Computed values

rhombohedral sodium yttrium sulfide (NaYS₂) (R-3m)
functional: PBEsol
static dielectric constant: 13

zinc-blende SiGe (F-43m)
functional: PBE
longitudinal sound velocity vl (polycrystalline): 6.258 km/s
isotropic aggregate VS: 3.847 km/s
θD from the mean sound velocity: 451.6 K

orthorhombic CoWP (Pnma), (001) slab, 6.7 Å thin film
functional: PBEsol
E_vac − EF: 4.3 eV

trigonal HfWCN (P3m1), neutral C on the N site, 36-atom simulation cell
functional: WC
DOS within ~0.4 eV of EF: 0.391 states/eV per atom

Zr3TaC4 (Pm-3m)
functional: PBEsol
θD from the mean sound velocity: 675.6 K

tetragonal Si₂GeC (P-4m2)
functional: LDA
DOS within ~0.4 eV of EF: 0.167 states/eV per atom

TiPtSi2 (Pmn21), (100) surface, 8.1 Å film
functional: PBE
E_surf: 1.0 J m-2

orthorhombic Mn₃Cu₃Sn₂ (Amm2)
functional: MACE-MPA-0 (machine-learned potential)
enthalpy of formation: 0.1 eV/atom

rock-salt hafnium nitride (Fm-3m), (001) slab, 11.2 Å thin film
functional: PBEsol
DOS within ~0.2 eV of EF: 0.320 states/eV per atom

akimotoite (magnesium metasilicate) (R-3), neutral O vacancy defect, 40-atom simulation cell
functional: LDA
average outward breathing displacement of the defect's nearest neighbours: -0.057 Å
maximum host-atom displacement Δr_max: 0.166 Å

tetragonal lanthanum dicarbide (I4/mmm), (110) slab, 13.8 Å thin film
functional: PBE
DOS within ~0.2 eV of EF: 0.315 states/eV per atom

monoclinic K₃Na₃Sb₂O₈ (P2)
functional: PBEsol
electron effective mass m*: 0.39 m₀

GeSi2N4 (I-42d), B substituting for Si, 1 in 8
functional: PBEsol
net spin magnetic moment per cell: 0.994 Bohr magnetons
largest single-site spin moment (m_max): 0.078 Bohr magnetons

trigonal Pt₂Ni (P-3m1), (0001) slab, 6.5 Å thin film
functional: PBEsol
calculated band gap Eg: 0.0 eV

orthorhombic Pb₄Sn₂S₄TeSe (Amm2)
functional: PBE
remark: doubtful: the cell and its end members may not have kept one structure
excess enthalpy over a mechanical mixture of I4mm Pb₂SnS₂Te and I4mm Pb₂SnS₂Se: 7.377 meV/atom

trigonal Pb₃C₂Ge (P3m1)
functional: PBE
V/N: 24 Å3/atom

monoclinic FeCoNi (C2/m), (100) slab, 5.9 Å thin film
functional: LDA
mean nearest-neighbour (NN) spacing: 2.385 Å
geometric slab thickness excluding atomic radii: 3.947 Å
minimum interatomic distance: 2.373 Å

monoclinic BiSbTe₃ (P2/m), freestanding sheet, 1-layer
functional: HSE06@PBE
calculated band gap Eg: 1.2 eV

r-boron nitride
functional: HSE06@PBE
calculated lowest direct bandgap: 6.153 eV
experiment: BN (hexagonal layered, P63/mmc): smallest direct gap = 6.36 eV (film, 300 K, photocurrent excitation spectroscopy)

FeB-type MnB (Pnma)
functional: r2SCAN
DOS within ~0.2 eV of EF: 0.212 states/eV per atom
spin polarisation in the vicinity of the Fermi level: -10.42 %
largest single-site spin moment (m_max): 2.220 Bohr magnetons

hexagonal Na₂ThF₆ (P-62m), (10-10) slab, 5.2 Å thin film
functional: PBEsol
E_surf: 0.3 J m-2

hexagonal lanthanum oxide, (0001) slab, 6.2 Å thin film
functional: HSE06@PBE
calculated lowest direct bandgap: 5.468 eV
experiment: La2O3 (C-form, Ia-3): optical gap = 5.6 eV (film, onset of strong absorption, UV absorption edge)

alpha-aluminum sulfide (P6₁), As dopant on a S site (site 2 of 3), site fraction 1/18
functional: PBE
net spin magnetic moment per cell: 1 Bohr magnetons
largest single-site spin moment (m_max): 0.273 Bohr magnetons

yuanjiangite (AuSn), Sb dopant on a Sn site, site fraction 1/16
functional: PBEsol
DOS within ~0.4 eV of EF: 0.355 states/eV per atom